First-principles data

crystal  symmetry  system  functional  remark  result  expt.
alpha-CdSO₄  -  +3% biaxial strain parallel to (001)  r²SCAN  -  cell volume per atom 13 Å3/atom  unstrained CdSO4 (Pmn21): volume = 12.12 Å³/atom (diffraction)
trigonal Bi₈Se₃S  P3m1  -  PBE+D3(BJ)  -  cell volume per atom 30 Å3/atom  -
cubic SnTl₂Cl₆  Fm-3m  -3.6% biaxial strain parallel to (001)  GLLB-SC  -  theoretical band gap 4.2 eV  -
InAlAsBi  Pmm2  -  PET-MAD-S 1.6 (machine-learned potential)  without LO-TO splitting  maximum zone-center phonon frequency (no LO-TO splitting) 313 cm-1  -